DFT results

| Formula | Space group | System | experiment | Method | Remark | Result |
|---|---|---|---|---|---|---|
| hexagonal WMo3Ru4 | #187 | - | - | GGA-PBEsol | - | wavenumber of the lowest-lying optical phonon at the Brillouin zone centre (negative if imaginary) 54.22 cm^-1 |
| HfTa3Si2 | Fmm2 | - | - | r²SCAN | - | volume per atom 17 A^3/atom |
| monoclinic Ba2SrMg2As4 | #12 | - | - | PBEsol+D3(BJ) | doubtful: it includes the strain energy of another functional's geometry | formation energy from the elements -1.1 eV atom⁻¹ |
| monoclinic BeCdSe2 | #8 | - | - | mBEEF | - | directionally averaged hole effective mass (harmonic mean) 0.416 m₀ |
| rhombohedral MgSc2O4 | #160 | - | - | SCAN+rVV10 | - | volume per atom 12 A^3/atom |
| tetragonal Cu2Co2PtNi | #123 | - | - | HLE17 | - | N(E) within ~0.2 eV of E_F 0.611 states/eV per atom; spin polarisation near the Fermi level -42.84 %; largest local spin magnetic moment μ_spin 1.879 μB |
| CaCl2-type PtO2 | - | under uniaxial strain of -1.5% in the [001] direction | - | PET-OMAD-S+D3(BJ) (machine-learned potential) | - | volume per atom 10 A^3/atom |
| 3R-TaS2 | - | (0001) biaxial strain, ε = -2% | unstrained TaS2 (Fmm2): volume = 35.06 Å³/atom (diffraction) | rev-vdW-DF2 | - | volume per atom 19 A^3/atom |
| Au | - | under uniaxial strain of -0.75% in the [111] direction | - | r²SCAN+D4 | doubtful: the k-mesh, or the interpolation on it, may be too coarse | total energy per atom referenced to zero strain -0.166 meV/atom; applied uniaxial stress (σ > 0 for tension) 0.136 GPa |
| trigonal KNaAg2Se2 | #164 | - | - | SCAN | doubtful: it includes the strain energy of another functional's geometry | formation energy from the elements -0.7 eV atom⁻¹ |
| Sc2TiN3 | Immm | on the lattice of Sc2ZrN3 | - | rMS-RPBEl | - | calculated bandgap energy 0.0 eV |
| SnGe3 | R3m | +1.5% biaxial strain in the (0001) plane | - | GGA-PBEsol | - | volume per atom 26 A^3/atom |